SevenNet-l3i5 (machine-learned potential) predicts that Cd4S3Se (space group P3m1) has a formation enthalpy of -0.63 eV per atom.

LDA gives Pt2Al3 (space group P63/mmc) a formation enthalpy of -0.81 eV per atom. In the lab, Pt2Al3 (P-3m1) shows a formation enthalpy of -475 kJ/mol (quoted from the de Boer and Pretorius compilations).

r²SCAN predicts that Au2MgS2SeSiTe (space group Cc, no. 9) has a formation enthalpy of -0.34 eV per atom.

HSE06 gives Hf3MoC3N (space group Amm2) (remark: doubtful: it includes the strain energy of another functional's geometry) a formation enthalpy of -1.03 eV per atom.

r2SCAN+rVV10 gives HfTi3MoSe10 (space group P3m1) (remark: doubtful: it includes the strain energy of another functional's geometry) a formation enthalpy of -1.16 eV per atom.

PBEsol predicts that O6Sr3W (space group C2/m, no. 12) has a formation enthalpy of -2.82 eV per atom.

PBEsol gives Ge3Ru4Ti (space group Pmmm, no. 47) a formation enthalpy of -0.46 eV per atom.

HSE06 gives Sc3Cu4 (space group I4/mmm) a formation enthalpy of -0.22 eV per atom.